Calculated properties

rock-salt titanium(IV) carbide (Fm3̄m, No. 225), +1.5% [110] uniaxial strain | DFT (LDA) | volume per atom 9.8 A^3/atom [experiment: unstrained TiC (Fm-3m): volume = 10.13 Å³/atom (diffraction)]
cubic YHfIrZn (F4̄3m, No. 216) | MACE-MPA-0 (machine-learned potential) | volume per atom 19.4 A^3/atom
MgCdS2 (C2/m) | PET-OMat-S (machine-learned potential) | volume per atom 24.9 A^3/atom
tetragonal ScRhCu₂ (I4/mmm, No. 139) | MS2 | volume per atom 13.8 A^3/atom